LDA predicts that C12H18Cd2Cl4N6Te2 (P-1) (remark: doubtful: it includes the strain energy of another functional's geometry) has a ΔE_f of -0.3 eV/atom.
HSE predicts that SnMg3O4 (R-3m) has a computed band-gap energy of 0.9 eV.
r²SCAN gives YLuTi2O6 (P-3m1) (on the lattice of YLuAl2O6) a computed band-gap energy of 0.0 eV.
RPA@r²SCAN gives TiZr3SiGe (P-6m2) a ΔE_f of -0.6 eV/atom.
vdW-DF-cx predicts that PbAl2SnO6 (Amm2) has a ΔE_f of -2.2 eV/atom.
GGA-PBEsol gives Au8In2SnPbSb4 (Cmmm) a ΔE_f of -0.1 eV/atom.
GGA-PBEsol gives ZnSiO3 (R3c) a ΔE_f of -2.2 eV/atom. In experiments on ZnSiO3 (phase not stated), the formation enthalpy is -1260 kJ/mol (298 K).
r²SCAN+D3(BJ) gives CI2Se4 (Pna21) (remark: doubtful: it relaxed to a cell whose proportions differ from the given one's by over 8%) an orientationally averaged effective hole mass (harmonic average) of 2.165 m_e.
EV93 predicts that BaNb2O6 (Pmma) (biaxially strained by +0.8% in the (010) plane) (remark: doubtful) has an orientationally averaged effective hole mass (harmonic average) of 2.336 m_e.
GGA-PBEsol predicts that NiHgC6N6 (Fm-3m) has an average electron effective mass of 1.46 m_e.
HSE gives beta-PbO an absorption edge at α = 10 μm⁻¹ of 3.501 eV, a reflectance at 589 nm of 18.34 %, a n at 589 nm of 2.498, an optical constant k at λ = 589 nm of 0.000, a n at 193 nm of 1.913 and an optical constant k at λ = 193 nm of 1.475. As measured, it has a refractive index of 2.51 (massicot, at 589 nm).
GGA-PBEsol predicts that Sr4In2Cu6Sn3Ge5 (Fmm2) has a density of electronic states g(E) within roughly 0.4 eV on either side of the Fermi level of 0.295 states/eV per atom.
r²SCAN predicts that Fe2Co3Pt2Ni (Pmm2) has a volume of 12 Å³/atom.
HSE predicts that Fe3Pt4Cu (P4/mmm) has a computed band-gap energy of 0.0 eV.
OFR2 gives Sc3CuO (Cmcm) a density of electronic states g(E) within roughly 0.2 eV on either side of the Fermi level of 0.856 states/eV per atom.
GGA-PBEsol gives CuAsSe4 (I-4) a calculated density of 5.232 g/cm3, an average nearest-neighbor distance ⟨d_NN⟩ of 2.375 Å, a lattice parameter along the a axis of 6.822 Å and a shortest distance between copper and a neighbouring atom of 2.366 Å.
GGA-PBEsol predicts that TaZn3 (I4/mmm) (remark: without LO-TO splitting) has a maximum zone-center phonon frequency (no LO-TO splitting) of 216 1/cm.
AM05 gives MgSn2Bi2 (R-3m) a volume of 30 Å³/atom.
LDA gives BaSrO2 (P4/mmm) a G_H of 48.27 GPa, a Hill-averaged Young's modulus of 123.5 GPa, a single-crystal elastic constant C11 of 155.2 GPa, a single-crystal elastic constant C12 of 71.98 GPa and a single-crystal elastic constant C13 of 51.99 GPa.
r²SCAN predicts that FeMn (Pm-3m) (remark: doubtful) has an energy relative to the Pmma phase of -292.4 meV per atom.
HSE predicts that AlCrRh4Ga2 (P4/mmm) (at 6 GPa) has a computed band-gap energy of 0.0 eV.
GGA-PBEsol gives Sr3Ta2TiO9 (P-3m1) a single-crystal elastic constant C33 of 287.6 GPa, a single-crystal elastic constant C44 of 119.2 GPa, a polycrystalline Poisson's ratio ν (Hill average) of 0.280, a polycrystalline P-wave velocity of 6.642 km/s, a shear sound speed (polycrystalline) of 3.670 km/s and a Debye temperature Θ_D from the average sound velocity of 523.1 K.
GGA-PBEsol gives B19 TiAu (Pmma) (at 2.5 GPa) a lattice parameter along the a axis of 4.570 Å, a unit-cell parameter b of 2.862 Å, a unit-cell parameter c of 4.889 Å, a calculated density of 12.72 g/cm3, an average nearest-neighbor distance ⟨d_NN⟩ of 2.777 Å and a shortest Ti–neighbor distance in the first coordination shell of 2.777 Å. Experimentally, TiAu (Pmma) has a = 4.6, b = 2.93, c = 4.85 Å (powder, X-ray diffraction, on the paper's own axes).
GGA-PBEsol predicts that In2GaSb3 (C2/m) has a lattice parameter along the a axis of 6.229 Å, a unit-cell parameter b of 5.907 Å, a unit-cell parameter c of 16.81 Å, a calculated density of 7.141 g/cm3, an average nearest-neighbor distance ⟨d_NN⟩ of 2.929 Å and a β (conventional cell) of 90.81 degrees.
HISS+SOC predicts that ZrPdGe (P6_3mc) has a volume of 17 Å³/atom.
PET-OMat-S (machine-learned potential) predicts that HfPd2In (P4/mmm) (+1.5% [100] uniaxial strain, lateral dimensions fixed) has a lowest zone-center optical phonon frequency (negative if imaginary) of 74.29 1/cm.
PBEsol+SOC gives Ru4Co5 (I4/mmm) (remark: doubtful) a density of electronic states g(E) within roughly 0.2 eV on either side of the Fermi level of 1.379 states/eV per atom, a largest atomic spin magnetic moment of 0.726 μB and a magnitude of the largest atomic orbital magnetic moment of 0.046 μB.
r²SCAN predicts that VGaF3 (Pm-3m) has a ΔE_f of -2.4 eV/atom.
PET-OMat-S (machine-learned potential) predicts that Pb3CdSeTe3 (Cm) has a volume of 33 Å³/atom.
r²SCAN predicts that SrCu2SiS4 (P-42c) (remark: doubtful) has an average electron effective mass of 0.30 m_e.
PET-OMAD-S (machine-learned potential) predicts that orthorhombic SrMoO3 (biaxially strained by +1.6% in the (001) plane) has a volume of 13 Å³/atom.
GGA-PBEsol predicts that InGa2AlP4 (P-42m) has a volume of 21 Å³/atom.